Computed values

When the (015) surface of Li8P2Se (Immm, orthorhombic) is calculated with r²SCAN, the specific surface energy is 0.53 J m⁻². We ran r²SCAN on LaAl44Si15 (P4/m) and found that its magnetic moment per atom is 0.00 μB per atom. When Zn2Si5O12 (C2, monoclinic) is calculated with r²SCAN+rVV10, the mass density is 3.01 g/cm³ and the cohesive energy is 5.97 eV/atom. When MgSbF5 (P21/c, monoclinic) is calculated with HSE06, the theoretical minimum direct band gap is 5.60 eV. We ran r²SCAN on CaLu2HfSe6 (C2, monoclinic) and found that its volume per atom is 27.2 Å³ per atom. We ran HSE06+D3 on Bi2O(SeO3)2 (P-1) and found that its formation energy per atom is -1.00 eV/atom. When YCu2ScSe4 (P3m1) is calculated with HSE06, the magnetic moment per atom is 0.00 μB per atom. When NaCl-type YS is calculated with r²SCAN+rVV10, the shear modulus G is 50 GPa and the Young's modulus is 129 GPa. In the lab, it shows a shear modulus of 48.9 GPa (from the elastic constants, on a single crystal) and a Young's modulus of 125.5 GPa (single crystal, isotropic average of ultrasonic single-crystal elastic constants). We ran r²SCAN on TmHfN2 (I41/amd, tetragonal) and found that its bulk modulus K is 237 GPa. We ran PBE0 on Ca16BiSi7O31F (Pm, monoclinic) and found that its mass density is 3.29 g/cm³ and its energy relative to the most stable decomposition products is 26 meV atom⁻¹. We ran r²SCAN on LaHfTaO6 (P312) (remark: without LO-TO splitting) and found that its ω_max(Γ) is 740 1/cm. We ran r²SCAN+rVV10 on Ca2AlSbO6 (P21/c) and found that its bulk modulus K is 187 GPa. We ran r²SCAN on Na2Pt2CuAg (C2/m, monoclinic) and found that its mass density is 9.58 g/cm³, its energy relative to the most stable decomposition products is 20 meV atom⁻¹, its cohesive energy is 3.62 eV/atom and its density of states at the Fermi energy is 0.34 per eV per atom. We ran r²SCAN+rVV10 on BaY2F8 (C2/m, monoclinic) and found that its formation energy per atom is -4.48 eV/atom. When ordered Sc2Te0.5Se2.5 (Fdd2, orthorhombic) is calculated with r²SCAN+rVV10, the magnetic moment per atom is 0.00 μB per atom. When Ru2SnP2 (I4/mmm, tetragonal) is calculated with r²SCAN (remark: on (001)), the r2SCAN potential of zero charge E_pzc is -0.27 V and the r²SCAN electrical double-layer capacitance is 15.3 μF/cm².